Boltzmann equation in r²SCAN+rVV10, with Cd's mass set to 200.6 run on Hg2CdTe3 (Cc, no. 9), temperature: 300, mass of: Cd, mass: 200.6 (remark: without scattering by electrons) finished: average lattice thermal conductivity at 300 K (BTE, r2SCAN) with the atomic mass of one element changed = 0.66 W m-1 K-1, largest principal value of the r2SCAN BTE lattice thermal conductivity tensor at 300 K with the mass of one element artificially altered = 0.69 W m-1 K-1, smallest principal component of the lattice thermal conductivity tensor at 300 K from the Boltzmann transport equation with r²SCAN and a modified mass for one element = 0.62 W m-1 K-1, κL,max/κL,min at 300 K (r²SCAN, BTE, mass of one element modified) = 1.11, mean phonon thermal conductivity of the isotopically pure crystal at 300 K from the Boltzmann transport equation in r2SCAN, with the mass of one element altered = 0.67 W m-1 K-1, lattice thermal conductivity along the a axis at 300 K from the Boltzmann transport equation in r2SCAN with the atomic mass of one element changed = 0.68 W m-1 K-1
DFT-r2SCAN run on MgHg2Cd2Te5 (I-4m2) finished: cell volume per atom = 35.0 Å3/atom
r²SCAN+D4 run on CdI2-type TiTe2 finished: bandwidth of hyperbolic dispersion = 0.00 eV, metric chroma (C*) = 4, L* = 65, colour coordinate a* = -1, yellowness (b*) = -4, minimum ħω_p over polarizations = 1.68 eV
Boltzmann equation in the hybrid HSE06, with Be's mass set to 112.4 run on BeCdGe2P4 (I-4, no. 82), temperature: 300, mass of: Be, mass: 112.4 finished: average lattice thermal conductivity at 300 K from the Boltzmann transport equation (HSE06, mass of one element changed) = 20.89 W m-1 K-1, lattice thermal conductivity along the most conductive direction at 300 K from the Boltzmann transport equation (HSE06, atomic mass of one element changed) = 21.35 W m-1 K-1, lattice thermal conductivity along the least conductive direction at 300 K (BTE, HSE06, atomic mass of one element changed) = 19.97 W m-1 K-1, ratio of maximum to minimum directional lattice thermal conductivity at 300 K from the Boltzmann transport equation with HSE06 and a modified atomic mass for one element = 1.07, directionally averaged lattice thermal conductivity of the isotopically pure crystal at 300 K from the Boltzmann transport equation using HSE06, with an altered atomic mass for one element = 21.87 W m-1 K-1, mean relative phonon linewidth at 300 K (BTE, HSE06, one element's mass changed) = 0.47 %
r²SCAN+rVV10 run on CaGa2P2 (10-10) (P63/mmc, no. 194) finished: E_surf = 0.98 J/m2
r²SCAN+rVV10 run on ordered In0.875Al0.125P (F-43m, no. 216), temperature: 300, grain: 1 finished: c-axis lattice thermal conductivity at 300 K from the Boltzmann transport equation with r2SCAN = 35.75 W m-1 K-1
DFT-r2SCAN run on Sc3Fe7B2 (01-18) (R-3m, no. 166) finished: E_surf = 2.35 J/m2
r²SCAN+rVV10 run on ordered PbTe0.5Se0.5 (R-3m, no. 166) finished: ρ = 8.20 g/cm^3, energy relative to competing phases = 8 meV/atom, E_coh = 3.42 eV atom⁻¹
r²SCAN+rVV10 run on monoclinic BaBiO3 (110) (C2/m, no. 12) finished: E_surf = 0.84 J/m2
HSEsol run on spinel CuIn5S8 finished: cell volume per atom = 21.4 Å3/atom
DFT-HSE06 run on double perovskite Sr2MgWO6 (I4/m, no. 87) finished: computed energy band gap = 4.48 eV [experimental value: optical gap = 3.6 eV (onset of absorption, approximate)]
r²SCAN+rVV10 run on Th2Cu2Sn (Cmmm, no. 65) finished: shear modulus G = 36 GPa, E-modulus = 95 GPa
r²SCAN+rVV10 run on Ba2YGaTe5 (Cmc21, no. 36) finished: cell volume per atom = 35.5 Å3/atom [experimental value: volume = 34.73 Å³/atom (153 K, diffraction)]
DFT-r2SCAN run on CsMgScS3 (Cmcm, no. 63) finished: shear modulus G = 21 GPa, E-modulus = 51 GPa
DFT-r2SCAN run on La3BeCrS7 (P63) finished: K0 = 59 GPa
r²SCAN+rVV10 run on Ba2Ge2Te5 (Pna21, no. 33) finished: K0 = 30 GPa
DFT-r2SCAN run on ZrGa (I41/amd, no. 141) finished: computed energy band gap = 0.00 eV
phonons alone in PBEsol, with the spins held in order, at 300 K run on Mn3Co4Ge (I4/mmm, no. 139) finished: electron mean free path due to electron-phonon scattering at 300 K = 6.9 nm, resistivity due to electron-phonon scattering at 300 K = 45.10 micro-ohm cm
DD-r²SCANH with spin-orbit coupling run on chalcopyrite AgAlTe2 finished: computed energy band gap = 2.24 eV [experimental value: band gap = 2.27 eV (chalcopyrite, 300 K)]
DFT-r2SCAN run on TaAs (114) (I41md, no. 109) finished: E_surf = 2.14 J/m2
r²SCAN+rVV10 run on ZnIn2SnSb4 (I-42m, no. 121) finished: ρ = 5.69 g/cm^3, energy relative to competing phases = 5 meV/atom, E_coh = 2.84 eV atom⁻¹
Boltzmann equation in the hybrid HSE06, with W's mass set to 96 run on Al2WO6 (P42/mnm, no. 136), temperature: 300, grain: 20, mass of: W, mass: 96.0 finished: average lattice thermal conductivity at 300 K from the Boltzmann transport equation (HSE06, mass of one element changed) = 14.52 W m-1 K-1, lattice thermal conductivity along the most conductive direction at 300 K from the Boltzmann transport equation (HSE06, atomic mass of one element changed) = 15.25 W m-1 K-1, lattice thermal conductivity along the least conductive direction at 300 K (BTE, HSE06, atomic mass of one element changed) = 13.08 W m-1 K-1, ratio of maximum to minimum directional lattice thermal conductivity at 300 K from the Boltzmann transport equation with HSE06 and a modified atomic mass for one element = 1.17, directionally averaged lattice thermal conductivity of the isotopically pure crystal at 300 K from the Boltzmann transport equation using HSE06, with an altered atomic mass for one element = 14.60 W m-1 K-1, mean relative phonon linewidth at 300 K (BTE, HSE06, one element's mass changed) = 1.60 %
DFT-r2SCAN run on Nb3Mo3Al2 (Pmm2) finished: formation energy per atom = -0.25 eV atom⁻¹
r²SCAN+rVV10 run on KNi3S3 (P63/m) finished: shear modulus G = 19 GPa, E-modulus = 48 GPa